Simulation summary

| formula | space group | system | measured | functional | calculated bandgap [eV] |
|---|---|---|---|---|---|
| Ba2 Cu1 Ni1 | R3m, no. 160 | (112̄0) surface, 6.4 Å film | - | HSE06 hybrid DFT | 0.00 |
| Ge2 Pt3 Si2 | C2/m, no. 12 | (001) surface, 5.0 Å film | - | HSE06 hybrid DFT | 0.00 |
| Au2 In1 | I4/mcm, no. 140 | (101) surface, 13.6 Å film | - | HSE06 hybrid DFT | 0.00 |
| Al1 B1 In1 P3 | P3m1, no. 156 | - | - | HSE06 hybrid DFT | 0.89 |
| BaRh2In5 | Immm | (010) surface, 19.5 Å film | - | v2-sregTM | 0.00 |
| Ag3 Li1 O6 Ru2 | C2/m, no. 12 | (010) surface, 8.9 Å film | bulk Ag3 Li1 O6 Ru2 (C2/m): band gap 0.1 eV (powder, optical conductivity) | HSE12 | 0.00 |
| Fe2Co2Al7 | C2/m | (010) surface, 11.1 Å film | - | HSE03 | 0.00 |
| NaAg3ZrSe3S | R3m | - | - | DFT (PBEsol) | 1.11 |
| Ag2 In1 O4 Sc1 | P3̄m1, no. 164 | (112̄0) surface, 8.1 Å film | - | TM | 0.93 |
| Cd2 Mg2 Se3 Te1 | C2, no. 5 | - | - | DSH | 2.88 |
| Cu2 O2 Se2 Sr2 Zn1 | I4/mmm, no. 139 | (100) surface, 6.0 Å film | bulk Cu2 O2 Se2 Sr2 Zn1 (I4/mmm): band gap 2.16 eV (powder, diffuse reflectance) | HSE06 hybrid DFT | 1.20 |
| Hg2SiGeS2 | Pc | - | - | DFT (PBEsol) | 0.00 |
| NaN3 | R-3m | - | - | HSE06 hybrid DFT | 5.48 |
| Cu2 Hf1 | P6/mmm, no. 191 | (112̄0) surface, 12.7 Å film | - | DFT-LDA | 0.00 |
| Cd2 Cu1 Ga1 S4 | I4̄2m, no. 121 | - | - | HSE06 hybrid DFT | 1.93 |
| Ba1 Cu1 F1 S1 | P4/nmm, no. 129 | (100) surface, 16.1 Å film | Ba1 Cu1 F1 S1 (P4/nmm): band gap 3.2 eV (298 K, bulk sample, undoped) | N12-SX | 2.44 |